Computed values

Compound; Space group; Case; Functional; Driving force to decompose in water at pH 13 and 1 V [eV per atom]; Share of its atoms other than O and H that dissolve or leave as gas at pH 13 and 1 V [%]; Volume of the solids with oxygen that it turns into at pH 13 and 1 V, over its own; Lowest potential at which it is stable in water of pH 13 [V]; Highest potential at which it is stable in water of pH 13 [V]
potarite (HgPd); No. 123; pH: 13, window: potential; a Pourbaix diagram (r2SCAN, with tabulated energies of ions and oxides); 0.15; 50; 0.7; -0.48; 0.93